According to PET-OMat-S (machine-learned potential), Al2PAs in R3m has an average volume per atom of 22.2 A^3/atom.
According to PBE+D3(BJ), zinc-blende AlAs in F-43m (+2.4% uniaxial strain along [001]) has an average volume per atom of 23.1 A^3/atom. Experimentally, unstrained AlAs (F-43m) has a volume of 22.67 Å³/atom (diffraction).
According to MACE-MPA-0 (machine-learned potential), Ga2Al2N3P in Cm has an average volume per atom of 13.5 A^3/atom.
According to RPBE, anti-K2NiF4-type Ca4Sb2O has an average volume per atom of 26.7 A^3/atom. In the lab, Ca4Sb2O (I4/mmm) shows a volume of 25.53 Å³/atom (diffraction).